| formula | symmetry | system | measured | method | remark | result |
|---|---|---|---|---|---|---|
| La2S2Te | No. 69 | - | - | PBEsol | - | theoretical density 5.380 g/cm3; average nearest-neighbor distance 2.951 Å; average distance between S and its 4 nearest neighbours 2.749 Å |
| ScLiSn | F-43m | neutral Sn-on-Sc antisite, 24-atom cell, from the pure elements | - | PBEsol | doubtful: it includes the strain energy of another functional's geometry | formation energy E_f 1.2 eV |
| GeSb2S2Te2 | No. 160 | 2D slab, 1 layer | - | r²SCAN+rVV10 | doubtful: it includes the strain energy of another functional's geometry | enthalpy of formation -0.1 eV per atom |
| CrB-type ScSi (0 0 1) | - | 5.5 Å film | - | PBE | - | work function φ 3.6 eV |
| Sn3S2Se4 | No. 12 | 2D slab, 1 layer | - | r²SCAN+D3(BJ) | - | CBM depth below vacuum 5.2 eV |
| GaSe | - | 2D slab | - | PBEsol+D3 | - | ionization energy 5.6 eV |
| Hf2ZrS2Se4 | Cm | sheet, 2 layers | - | rev-vdW-DF2 | - | theoretical band gap E_g 0.5 eV |
| TaP (1 1 0) | No. 109 | 5.9 Å film | - | r2SCAN | doubtful: it includes the strain energy of another functional's geometry | γ_surf 2.4 J m⁻² |
| Sr3Ga3Si2TaO14 | No. 150 | Va_{O}× center (next to 1 Ga and 1 Ta), 46-atom cell | - | PBEsol | - | theoretical maximum gap around the Fermi energy 2.547 eV; theoretical energy gap between occupied and unoccupied states 2.547 eV |
| TaSi2 | I4/mmm | (001) surface, 16.3 Å film | - | RPBE | - | D(E) averaged from about 0.2 eV below to about 0.2 eV above E_F 0.300 states/eV per atom |
| alpha-MoB2 (11-20) | - | 4.5 Å film | - | r2SCAN | - | D(E) averaged from about 0.2 eV below to about 0.2 eV above E_F 0.565 states/eV per atom |
| zinc-blende InSb | F-43m | (110) surface, 9.4 Å film | ionisation energy = 4.84 eV (single crystal, (110) face, 1x1 surface) | r2SCAN | - | ionization energy 4.8 eV |
| RuAl | No. 166 | - | - | PBEsol | - | D(E) averaged from about 0.4 eV below to about 0.4 eV above E_F 0.724 states/eV per atom; unscreened plasma energy averaged over polarisation directions 7.893 eV; basal-plane Drude plasma energy ħω_p 7.896 eV; Drude plasma energy ħω_p along the c axis 7.888 eV; orientationally averaged ρλ figure of merit 5.502 10⁻¹⁶ Ω m²; in-plane ρλ product 5.517 10⁻¹⁶ Ω m² |
| InGa3Al2N6 | Pm | neutral N vacancy (site 4 of 6), 24-atom cell | - | r2SCAN | - | mean radial displacement of the defect's first coordination shell (positive outward) -0.005 Å; largest displacement of a host atom 0.093 Å |
| GaLaSrO4 | No. 107 | Zn_{Ga} center, 1 in 5 | - | PBEsol | - | theoretical maximum gap around the Fermi energy 2.729 eV; theoretical energy gap between occupied and unoccupied states 0.000 eV |
| AlGaO3 | No. 155 | Va_{O}× center (site 2 of 2), 40-atom cell, from the pure elements | - | PBE+D3 | doubtful: it includes the strain energy of another functional's geometry | formation energy E_f 4.8 eV |
| orthorhombic Co2P (0 0 1) | - | 13.1 Å film | - | PBEsol | - | D(E) averaged from about 0.2 eV below to about 0.2 eV above E_F 1.188 states/eV per atom |
| Ga3PBi2 | No. 44 | - | - | PBE | - | D(E) averaged from about 0.2 eV below to about 0.2 eV above E_F 0.065 states/eV per atom |
| NbTaAsP (1 0 0) | No. 44 | 11.8 Å film | - | PBE | - | D(E) averaged from about 0.2 eV below to about 0.2 eV above E_F 0.452 states/eV per atom |
| HfCo2Si2 | No. 139 | Sc_{Hf} center, under -1.5% of biaxial strain in the (001) plane (on the ordered crystal's own axes), 1 in 5 | - | PBE | - | lattice parameter along the a axis 3.680 Å; unit cell dimension c 9.709 Å; mean dopant–neighbour distance over the 16 closest atoms 2.952 Å; relative change in mean atomic volume 0.090 % |
| Al4Sr | No. 139 | Zn_{Al} center (4-fold site), 1 in 20 | - | WC | doubtful: it includes the strain energy of another functional's geometry | substitution energy -0.1 eV |
| ZrTiO4 | I-4m2 | - | ZrTiO4 (alloy, Pbcn): band gap = 3.65 eV (diffuse reflectance at room temperature) | HSE06 | - | theoretical band gap E_g 3.6 eV |
| Mo2AsP | Pmn21 | (100) surface, 5.0 Å film | - | PBE | - | γ_surf 1.7 J m⁻² |
| AgAuCuSn | P3m1 | (11-20) surface, 8.4 Å film | - | r2SCAN | - | work function φ 4.5 eV |
| TiSrO3 | No. 160 | vanadium at the titanium position, 25% V | - | B3LYP | - | theoretical energy gap between occupied and unoccupied states 0.000 eV |
| CdPtHf4 | No. 12 | - | - | PBE | - | lattice parameter along the a axis 11.95 Å; unit-cell parameter b 3.288 Å; unit cell dimension c 6.564 Å; theoretical density 13.65 g/cm3; average nearest-neighbor distance 2.948 Å; angle β between the conventional lattice vectors a and c 105.4 ° |
| PdPtTe2Se2 | No. 6 | - | - | PBE+D3(BJ) | - | lattice parameter along the a axis 4.874 Å; unit-cell parameter b 3.912 Å; unit cell dimension c 6.778 Å; theoretical density 9.181 g/cm3; average nearest-neighbor distance 2.600 Å; angle β between the conventional lattice vectors a and c 90.12 ° |
| ZnCuS4 | No. 14 | - | - | PBEsol | - | theoretical band gap E_g 0.0 eV |
| SnGe7 | P-43m | neutral Sn vacancy, 32-atom cell, Ge-rich | - | r2SCAN | doubtful: it includes the strain energy of another functional's geometry | formation energy E_f 3.6 eV |
| Bi2Sb4Te9 | - | 2D slab | - | r2SCAN | - | ionization energy 5.3 eV |
| Ga4InP3As2 (0 1 0) | No. 8 | 4.0 Å film | - | HSE06@PBE | - | theoretical minimum direct band gap 2.536 eV |
| Zn2Ni3O8 | No. 186 | Ni_{Zn}× center (6-fold site), 26-atom cell | - | PBE0 | - | theoretical maximum gap around the Fermi energy 2.178 eV; theoretical energy gap between occupied and unoccupied states 2.178 eV; net spin magnetisation per cell 2 μB; largest atomic spin magnetic moment 1.620 μB |